Calculated properties

Compound, Symmetry, System, Method, Result, experimental value
orthorhombic Al₃InAsPSb₂, "Pmm2, No. 25", -, r²SCAN, lattice constant a 4.238 Å; unit cell dimension b 8.410 Å; c lattice constant 5.984 Å, -
FeB-type HfSi, "Pnma, No. 62", -, GGA-PBE, lattice constant a 6.911 Å; unit cell dimension b 3.798 Å; c lattice constant 5.253 Å; crystallographic density D_x 9.951 g/cm3; mean NN distance 2.594 Å; shortest nearest-neighbor distance 2.476 Å, "a = 6.889, b = 3.772, c = 5.223 Å (diffraction, on the paper's own axes), density 10.28 g/cm³ (X-ray)"
monoclinic Sc₂YN₃, "C2/m, No. 12", "gallium dopant on a scandium site, 1 of 10 replaced", GGA-PBEsol, lattice constant a 5.644 Å; unit cell dimension b 9.745 Å; c lattice constant 3.239 Å; average distance from the dopant site to its 6 nearest neighbors 2.306 Å; relative change in volume per atom -0.551 %, -
monoclinic SnMg₄Si₃N₈, "C2, No. 5", -, GGA-PBE, lattice constant a 6.646 Å; unit cell dimension b 8.402 Å; c lattice constant 6.655 Å, -
cubic NbHf₃N₄, "Pm-3m, No. 221", "selenium dopant on a nitrogen site (next to 4 Hf and 2 Nb), x_Se = 12.5%", r²SCAN, lattice constant a 4.620 Å; average distance from the dopant site to its 6 nearest neighbors 2.508 Å; relative change in volume per atom 9.060 %, -
trigonal Ge₇Si₅, "P3m1, No. 156", -, GGA-PBE, lattice constant a 3.986 Å; c lattice constant 19.51 Å, -
L12 SnPd₃, "Pm-3m, No. 221", "bismuth dopant on a tin site, 1 of 8 replaced", r²SCAN, lattice constant a 4.018 Å; average distance from the dopant site to its 12 nearest neighbors 2.878 Å; relative change in volume per atom 0.749 %, -
tetragonal Al₆La, "P4/nbm, No. 125", -, r²SCAN, lattice constant a 5.995 Å; c lattice constant 7.992 Å, -
cubic BP, -, -, DFT-LDA, lattice constant a 4.491 Å; crystallographic density D_x 3.065 g/cm3; mean NN distance 1.944 Å; mean P–neighbor distance (4 nearest neighbors) 1.944 Å, "a = 4.538 Å, density 2.89 g/cm³ (sphalerite, 300 K, pycnometry)"
orthorhombic Al₃Sc₂GaN₆, "Amm2, No. 38", -, GGA-PBEsol, lattice constant a 4.293 Å; unit cell dimension b 4.302 Å; c lattice constant 12.46 Å, -
rhombohedral Sc₄YN₅, "R-3m, No. 166", "carbon dopant on a nitrogen site (site 2 of 3), 1 of 15 replaced", GGA-PBEsol, lattice constant a 3.225 Å; c lattice constant 39.42 Å; average distance from the dopant site to its 6 nearest neighbors 2.283 Å; relative change in volume per atom 0.771 %, -
monoclinic FeNaO₂, "C2/m, No. 12", "zinc dopant on a sodium site, 1 of 8 replaced", GGA-PBE, lattice constant a 5.359 Å; unit cell dimension b 3.023 Å; c lattice constant 5.582 Å; average distance from the dopant site to its 6 nearest neighbors 2.212 Å; relative change in volume per atom -1.212 %, -
C15 Zn₂Hf, -, "titanium dopant on a hafnium site, 1 of 8 replaced", GGA-PBEsol, lattice constant a 7.210 Å; average distance from the dopant site to its 16 nearest neighbors 3.003 Å; relative change in volume per atom -0.994 %, -
zinc-blende GeC, -, "gallium dopant on a carbon site, 1 of 16 replaced", GGA-PBE, lattice constant a 4.678 Å; average distance from the dopant site to its 4 nearest neighbors 2.267 Å; relative change in volume per atom 4.837 %, -
tetragonal TiSnO₄, "I4₁md, No. 109", -, GGA-PBE, lattice constant a 6.703 Å; c lattice constant 6.235 Å; crystallographic density D_x 5.466 g/cm3; mean NN distance 1.984 Å; shortest nearest-neighbor distance 1.961 Å, -
L12 Ni₃Mn, "Pm-3m, No. 221", "chromium dopant on a manganese site, 1 of 8 replaced", GGA-PBE, lattice constant a 3.562 Å; average distance from the dopant site to its 12 nearest neighbors 2.497 Å; relative change in volume per atom -0.362 %, -
Ge3Si3N8, Pm, -, GGA-PBEsol, lattice constant a 7.855 Å; unit cell dimension b 3.006 Å; c lattice constant 7.858 Å, -
monoclinic TiHfSi₂, "P2₁/m, No. 11", "arsenic dopant on a silicon site (next to 4 Hf, 2 Si and 3 Ti), 1 of 16 replaced", GGA-PBE, lattice constant a 5.145 Å; unit cell dimension b 3.728 Å; c lattice constant 6.748 Å; average distance from the dopant site to its 9 nearest neighbors 2.680 Å; relative change in volume per atom 0.445 %, -
tetragonal Al₂PtCo, "P4/mmm, No. 123", -, GGA-PBE, lattice constant a 2.993 Å; c lattice constant 5.906 Å; crystallographic density D_x 9.667 g/cm3; mean NN distance 2.546 Å; shortest nearest-neighbor distance 2.509 Å, -
cubic Cu₃Ag₂Se₄, "P-43m, No. 215", "lithium dopant on a silver site (site 1 of 2), 1 of 8 replaced", GGA-PBEsol, lattice constant a 5.707 Å; average distance from the dopant site to its 4 nearest neighbors 2.339 Å; relative change in volume per atom -1.691 %, -
trigonal Ge₄SiC, "P3m1, No. 156", "aluminum dopant on a germanium site (site 4 of 4), 1 of 16 replaced", GGA-PBE, lattice constant a 3.769 Å; c lattice constant 9.429 Å; average distance from the dopant site to its 4 nearest neighbors 2.425 Å; relative change in volume per atom -0.074 %, -
trigonal VWS₃Se, "P3m1, No. 156", -, PBE+D3(BJ), lattice constant a 3.177 Å; c lattice constant 12.10 Å, -
MgCdSnSiO6, R3, "Sb substituting for Mg, 1 in 4", GGA-PBEsol, lattice constant a 5.184 Å; c lattice constant 14.41 Å; average distance from the dopant site to its 6 nearest neighbors 2.298 Å; relative change in volume per atom 5.202 %, -
orthorhombic TiHfN₂, "Pmmn, No. 59", "zirconium dopant on a titanium site, 1 of 8 replaced", r²SCAN, lattice constant a 3.066 Å; unit cell dimension b 5.313 Å; c lattice constant 5.285 Å; average distance from the dopant site to its 6 nearest neighbors 2.230 Å; relative change in volume per atom 1.626 %, -